According to r²SCAN+rVV10, Cu2BeF6 [Pnma] has a cell volume per atom of 11.0 Å^3/atom.
According to r²SCAN, layered perovskite NaYTiO4 [P-421m] has a cell volume per atom of 12.5 Å^3/atom.
According to r²SCAN, Ge1 Pd2 Te6 [P-3m1] has a cell volume per atom of 25.9 Å^3/atom.
According to r²SCAN, Na2 O11 Si4 Ti1 [I4] has a cell volume per atom of 12.7 Å^3/atom. Measurements on Na2 O11 Si4 Ti1 (I4/m) find a volume of 12.70 Å³/atom (diffraction).
At the r²SCAN level, LaNiSb3 [I4mm] shows a cell volume per atom of 25.8 Å^3/atom. When LaNiSb3 (Pbcm) is measured, the volume is 24.38 Å³/atom (298 K, diffraction).
According to r²SCAN, Mg2PdAs [Fm-3m] has a cell volume per atom of 17.3 Å^3/atom.
At the r²SCAN level, O4 Si1 Ti1 [I-4] shows a cell volume per atom of 19.9 Å^3/atom.
According to r²SCAN, Pb2CuIn3Se7 [Cm] has a cell volume per atom of 25.6 Å^3/atom.
According to r²SCAN+rVV10, Br6 Pb2 Sn1 [C2/m] has a cell volume per atom of 31.7 Å^3/atom.
According to r²SCAN, SrRh2O4 [P21/m] has a cell volume per atom of 13.4 Å^3/atom.
At the GGA-PBEsol level, YMgHgIn [F-43m] shows a cell volume per atom of 23.0 Å^3/atom.
At the r²SCAN level, CdGeO3 ilmenite shows a cell volume per atom of 11.3 Å^3/atom. In the lab, CdGeO3 (C2/c) shows a volume of 12.98 Å³/atom (diffraction).
According to r²SCAN, NiAs-type BeSe has a cell volume per atom of 14.8 Å^3/atom.
According to r²SCAN, K1 O8 Sc1 W2 [P-3m1] has a cell volume per atom of 17.4 Å^3/atom.
According to r²SCAN+rVV10, F6 Pb1 Ra2 [I4/mmm] has a cell volume per atom of 19.8 Å^3/atom.
At the r²SCAN+rVV10 level, K3 S4 Sb1 [I-43m] shows a cell volume per atom of 28.0 Å^3/atom. Experimentally, K3 S4 Sb1 (Cmc21) has a volume of 29.12 Å³/atom (diffraction).